crystal  symmetry  system  functional  remark  V/N [Å^3/atom]  lab value
Hg2Pb2SSeTe2  Cmm2  -  DFT-LDA  -  34.4  -
beryllium silver titanium sulfide BeAg2TiS4  I-42m  ε_[100] = -1%, uniaxial  HSE06 hybrid DFT  -  20.3  -
intermetallic CoWMo6  C2/m  -  HSE06 hybrid DFT  not the ground state  15.1  -
ZnIn2SnSb4  I-42m  -  PET-OMat-S (machine-learned potential)  -  34.7  -
intermetallic TaAl2  P4/mmm  -  r2SCAN meta-GGA  -  21.1  -
tin silicide SnSi2  Imma  -  GFN1-xTB (tight binding)  -  24.7  -
Ge2Sn4SiC  Amm2  -  HISS  -  24.4  -
intermetallic CaLu3  P-6m2  -  DFT (PBEsol)  -  29.8  -
SrMgZnAl  F-43m  at 1.5 GPa  MS-B86bl  -  23.2  -
intermetallic ZnAg3  Pmmm  -  OFR2  -  16.1  -
CsRb2NbSe3Te  Cm  ε_[010] = +2%, uniaxial  r2SCAN meta-GGA  -  40.3  -
Na2AgAsO4  I-4  -  r2SCAN+D3(BJ)  -  13.6  -
intermetallic Hf5Cd  P4/mmm  ε_[100] = -1%, uniaxial  DFT (PBEsol)  -  21.2  -
Cd3HgZn2Te6  P3m1  -  r2SCAN meta-GGA  -  33.0  -
LiCuIn2Te4  I-42m  -  PET-OMat-S (machine-learned potential)  -  32.4  -
intermetallic TaCuSn  P63/mmc  -  DFT (PBEsol)  -  16.5  -
2H-YCuO2  P63/mmc  -  r2SCAN meta-GGA  -  15.3  -
CdZn2S2Se  R3m  -  HSE06 hybrid DFT  -  22.7  -
TlNaS  P4/nmm  -  PET-OMAD-S+D3(BJ) (machine-learned potential)  -  23.1  -
ZrGe  Fm-3m  -  r2SCAN meta-GGA  -  20.5  -
intermetallic WIr3  Pm-3m  -  MACE-MPA-0 (machine-learned potential)  -  14.7  WIr3 (P63/mmc): volume 14.35 Å³/atom (diffraction)
Nb3RuCN2  Immm  -  r2SCAN meta-GGA  -  11.7  -
manganese nickel oxide MnNiO2  Cmmm  pressurized to 8 GPa  rigid-ion Morse (force field)  -  9.6  -
intermetallic CuPd  P-6m2  -  DFT (PBEsol)  -  13.1  CuPd (Pm-3m): volume 13.34 Å³/atom (diffraction)